First-principles data

Within revPBE, the (001) surface of TiGeSi (C2/c) (8.6 Å film) is found to have an electronic DOS in a window of about ±0.2 eV centered on the Fermi energy of 0.802 states/eV per atom.
Within DFT-PBE, the (110) facet of fluorite-type Al₂Cu (film thickness 8.2 Å) is found to have a workfunction of 4.62 eV.
Within DFT (LDA), a neutral O-site vacancy in a sheet of VOCl (24-atom simulation cell) (remark: doubtful) is found to have a workfunction of 5.35 eV.
A free-standing 2D crystal of Janus PtSSe (1-layer) was studied in DFT (LDA) (remark: doubtful), where its IP equals 6.63 eV.
Within DFT-PBEsol, the (112̄0) facet of hexagonal LiFeN (P6₃mc, no. 186) (film thickness 7.3 Å) (remark: doubtful) is found to have a surface energy per unit area of 1.82 J m⁻².
Within DFT-PBEsol, the (100) facet of orthorhombic Ni₂GeSi (Pmn2₁, no. 31) (film thickness 5.0 Å) is found to have a surface energy per unit area of 1.86 J m⁻².
The (010) facet of demicheleite-(I) (BiSI) (Pnma, no. 62) (film thickness 6.3 Å) was studied in DFT-PBEsol, where its CBM depth below vacuum equals 4.11 eV. Experiment gives BiSI (Pnma) an electron affinity of 4.3 eV (film, nanostructure, UPS ionisation energy minus optical gap).
The (112̄0) facet of hexagonal CdAg (P6̄m2, no. 187) (film thickness 9.0 Å) was studied in DFT-PBEsol, where its surface energy per unit area equals 0.87 J m⁻².
Within DFT-PBE, a neutral N-site vacancy in rhombohedral MoW₂N₃ (R32, no. 155) (24-atom simulation cell) is found to have an electronic DOS in a window of about ±0.4 eV centered on the Fermi energy of 0.460 states/eV per atom.
The (112̄0) facet of rhombohedral Zn₂SSe (R3m, no. 160) (film thickness 3.9 Å) was studied in HSE06@PBE, where its IP equals 6.69 eV.
cubic K₂NiF₆ (Fm3̄m, no. 225) was studied in HSEsol, where its computed electronic band gap equals 4.28 eV.
Within HSE03, CdCl2-type CoCl2 (R-3m) is found to have a largest single-site spin moment (m_max) of 2.686 μ_B. Experimentally, it has an ordered moment of 3.1 μB (rhombohedral, for Co, neutron diffraction).
A neutral Mg-site vacancy in rhombohedral MgSc (R3̄m, no. 166) (Sc-rich limit, 32-atom supercell) was studied in DFT (LDA) (remark: doubtful: it includes the strain energy of another functional's geometry), where its ΔEf equals 1.76 eV.
A neutral native Ga interstitial in trigonal Sr₂In₂GaPb (P3m1, no. 156) (24-atom simulation cell) was studied in DFT-PBE, where its electronic DOS in a window of about ±0.4 eV centered on the Fermi energy equals 0.375 states/eV per atom.
Within RPBE, the (010) surface of YTaO4 (P21/c) (9.9 Å film) is found to have a computed lowest direct bandgap of 3.712 eV. Experiment gives bulk YTaO4 (C2/c) an optical gap of 5.0 eV (single crystal, absorption edge from Tauc plots of polarized transmittance).
The (110) facet of chalcopyrite MgSnAs₂ (I4̄2d, no. 122) (film thickness 4.3 Å) was studied in GLLB-SC, where its computed lowest direct bandgap equals 2.501 eV.
Within DFT-r2SCAN, the (110) surface of Hf2CN (P4/mmm) (9.2 Å film) (remark: doubtful: it includes the strain energy of another functional's geometry) is found to have a surface energy per unit area of 1.71 J m⁻².
Within SevenNet-0 (machine-learned potential), monoclinic Au₃CuSn₄ (C2/m, no. 12) is found to have a lowest zone-center optical phonon frequency (negative if imaginary) of 20.67 cm^-1.
Within DFT-PBE, a free-standing 2D crystal of TaNbMo₂Se₈ (remark: doubtful) is found to have an electronic DOS in a window of about ±0.4 eV centered on the Fermi energy of 0.527 states/eV per atom.
Within WC, a sheet of Ge2SSe (P21/m) (1 layer) (remark: doubtful) is found to have an IP of 4.93 eV. Experiment gives Ge2SSe (alloy, Pnma) an ionisation energy of 5.6 eV (XPS).
cubic Sn₃PbSe₄ (Pm3̄m, no. 221) was studied in PET-MAD-S 1.6 (machine-learned potential), where its Hill shear modulus equals 24.58 GPa, its polycrystalline Young's modulus (Hill) equals 63.22 GPa, its energy of mixing ΔE_mix (reference states: PbSe and SnSe, both in space group Fm3̄m) equals 3.676 meV/atom, its Poisson's ratio (Hill) equals 0.286, its longitudinal sound speed in the polycrystalline material equals 3.545 km s⁻¹ and its aggregate shear-wave velocity VS equals 1.942 km s⁻¹.
Within PBE+D3, rhombohedral Ga₃AlO₆ (R3, no. 146) is found to have an enthalpy of formation of -2.16 eV per atom.
A sheet of orthorhombic GeS (Pnma) (1 layer) was studied in DFT (LDA), where its computed lowest direct bandgap equals 1.811 eV. In experiments on bulk GeS (Pnma), the smallest direct gap is 1.7 eV (single crystal, 20 K, photoreflectance).
orthorhombic TiSiO₄ (Cmmm, no. 65) was studied in DFT-HSE06, where its computed electronic band gap equals 2.61 eV.